DFT results

At the DFT-PBE level, ordered PbS0.5Se0.5 (R-3m) shows a lattice parameter a of 4.319 Å and a c of 21.16 Å.

According to DFT-PBE, ordered Ga0.4Al0.6As (I-4m2) has a lattice parameter a of 4.063 Å, a c of 28.63 Å, a D_calc of 4.181 g/cm^3, a ⟨d_NN⟩ of 2.483 Å and a minimum distance between any two atoms of 2.480 Å.

Measurements on SiSe2 (Ibam) find a density of 3.65 g/cm³. According to DFT-PBE, silicon diselenide (I-42d) has a lattice parameter a of 5.979 Å, a c of 9.211 Å, a D_calc of 3.752 g/cm^3, a ⟨d_NN⟩ of 2.312 Å and a minimum distance between any two atoms of 2.312 Å.

According to DFT-PBEsol, a silver-for-cadmium substitution (AgCd) in ordered Cd0.5Zn0.5O (P3m1) (1 out of 9) has a lattice parameter a of 3.357 Å, a c of 5.675 Å, an avg. dopant–NN distance (4 neighbors) of 2.189 Å and a volume change per atom of -0.659 %.

At the DFT-PBE level, a gallium-for-tin substitution (GaSn) (site 1 of 2) in SnGeSiN4 (Pm) (1 out of 4) shows a lattice parameter a of 7.992 Å, a b of 3.123 Å, a c of 8.236 Å, an avg. dopant–NN distance (4 neighbors) of 1.895 Å and a volume change per atom of -1.312 %.

Experimentally, BeBr2 (Ibam) has a = 5.569, b = 10.405, c = 5.543 Å (diffraction, on the paper's own axes) and a density of 3.465 g/cm³ (orthorhombic, 298 K). According to PBE+D3(BJ), alpha-beryllium bromide has a lattice parameter a of 5.521 Å, a b of 10.45 Å, a c of 5.501 Å, a D_calc of 3.534 g/cm^3, a ⟨d_NN⟩ of 2.188 Å and a mean bond length at the Br site for 2-fold coordination of 2.188 Å.

At the DFT-PBE level, W substituting for Ti in TiCo2Be (Fm-3m) (12.5% W) shows a lattice parameter a of 5.592 Å, an avg. dopant–NN distance (8 neighbors) of 2.418 Å and a volume change per atom of 0.511 %.

At the PBE+D3(BJ) level, Mo3NbS4Se4 (P3m1) shows a lattice parameter a of 3.251 Å and a c of 24.57 Å.

According to DFT-PBE, Ge4Si (C2/m) has a lattice parameter a of 13.37 Å, a b of 4.038 Å, a c of 9.869 Å, a D_calc of 4.569 g/cm^3, a ⟨d_NN⟩ of 2.444 Å and a β (conventional cell) of 119.6 deg.

According to DFT-PBEsol, an antimony-for-germanium substitution (SbGe) (site 1 of 12) in Ge6Si (P1) (1 out of 24) has a lattice parameter a of 4.046 Å, a b of 7.000 Å, a c of 12.00 Å, an avg. dopant–NN distance (4 neighbors) of 2.629 Å and a volume change per atom of 2.782 %.

Experiment gives Y2O3 (Ia-3) a density of 5.01 g/cm³ (298 K). According to DFT-PBEsol, yttrium oxide (R-3c) has a lattice parameter a of 5.753 Å, a c of 14.94 Å, a D_calc of 5.254 g/cm^3, a ⟨d_NN⟩ of 2.223 Å and a mean bond length at the Y site for 6-fold coordination of 2.279 Å.

According to DFT-PBEsol, N substituting for O (next to 2 Ti) in HfTiO4 (Pmc21) (12.5% N) has a lattice parameter a of 3.876 Å, a b of 9.248 Å, a c of 6.263 Å, an avg. dopant–NN distance (2 neighbors) of 1.875 Å and a volume change per atom of 2.299 %.